DFT-PBEsol predicts that monoclinic SiGe5N8 (No. 6) (+2.4% (001) biaxial strain) has a lattice constant a of 8.199 Å, a lattice constant b of 3.141 Å, a lattice constant c of 7.948 Å, a density of 4.763 g/cm³, a mean distance to the nearest neighbour of 1.829 Å and a shortest distance from Si to its first shell of neighbours of 1.744 Å.

DFT-r2SCAN gives monoclinic GaAlSb2 (No. 8) (ordering with Cm symmetry, 39% of pairs unlike) a density of 4.834 g/cm³, a mean distance to the nearest neighbour of 2.664 Å, a lattice constant a of 14.44 Å, a lattice constant b of 4.361 Å, a lattice constant c of 12.31 Å and a β of the conventional cell of 115.2 °.

DFT-PBE predicts that Co2Ni3Si10 (C2/m) has a volume of 13.0 Å³/atom.

WC gives cubic perovskite cesium lead bromide a volume of 40.8 Å³/atom. Experiment gives it a volume of 40.45 Å³/atom (diffraction).

DFT-PBEsol gives MnFePtNi9 (P3m1) (-1.6% biaxial strain in the (0001) plane) a volume of 10.8 Å³/atom.

DFT-PBEsol gives tetragonal titanium hydride (-0.5% (110) biaxial strain) a density of states within about 0.2 eV of the Fermi level of 0.359 states/eV per atom, a mean Fermi velocity of 2.503 10⁵ m/s, an energy relative to the unstrained cell of 0.078 meV/atom and a mean in-plane stress, positive in tension of -0.491 GPa.

DFT (LDA) predicts that ScYAl2O6 (I-42m) has an energy of formation of -3.59 eV/atom.

rSCAN gives trigonal InGaSb2 (No. 156) (-2% (0001) biaxial strain) a volume of 31.2 Å³/atom.

PBE+U gives cubic Ta2Co2O6F (No. 227) a lattice constant a of 10.09 Å.

DFT-PBE predicts that Cs2AgScF6 (Fm-3m) (on the lattice of Cs2AgGaF6) has a bulk modulus of 56 GPa.

vdW-DF-C09 gives orthorhombic WMoO6 (No. 38) (-1.5% (001) biaxial strain) an energy relative to the unstrained cell of 7.815 meV/atom and a mean in-plane stress, positive in tension of -6.810 GPa.

PET-MAD-S 1.6 (machine-learned potential) predicts that tetragonal GaInB2N4 (No. 123) has a lowest optical phonon at the zone centre (negative if imaginary) of -705.1 cm⁻¹.